How well do first-principles methods describe PtO (P42/mmc)?

### Volume
| source | value | notes |
|---|---|---|
| PET-MAD-S 1.6+D3(BJ) (machine-learned potential) | 12.62 Å³/atom | calculated |
| LDA | 12.31 Å³/atom | calculated |
| PBEsol | 12.68 Å³/atom | calculated |
| AM05 | 12.71 Å³/atom | calculated |
| vdW-DF3-opt1 | 12.84 Å³/atom | calculated |
| rev-vdW-DF2 | 13.02 Å³/atom | calculated |
| r²SCAN | 12.88 Å³/atom | calculated |
| PET-OMAD-S (machine-learned potential) | 12.66 Å³/atom | calculated |
| HSE06 | 12.73 Å³/atom | calculated |
| SCAN | 12.75 Å³/atom | calculated |
| r2SCAN+rVV10 | 12.74 Å³/atom | calculated |
| PBE | 13.24 Å³/atom | calculated |
| PET-OMat-S (machine-learned potential) | 13.15 Å³/atom | calculated |
| expt. | 12.34 Å³/atom | diffraction |

### Lattice constant c
| source | value | notes |
|---|---|---|
| PBEsol | 5.266 Å | calculated |
| r²SCAN | 5.299 Å | calculated |
| expt. | 5.33 Å | B17 type |
| expt. | 5.351 Å | tetragonal |

### Highest zone-center phonon (calculated without LO-TO splitting)
| source | value | notes |
|---|---|---|
| PET-MAD-S 1.6+D3(BJ) (machine-learned potential) | 691.3 cm⁻¹ | calculated |
| r²SCAN | 640.9 cm⁻¹ | calculated |
| PBEsol | 634.1 cm⁻¹ | calculated |
| PET-OMAD-S (machine-learned potential) | 632.2 cm⁻¹ | calculated |
| AM05 | 636.2 cm⁻¹ | calculated |
| expt. | 657 cm⁻¹ | B1g, highest of Raman-active modes only, Raman scattering |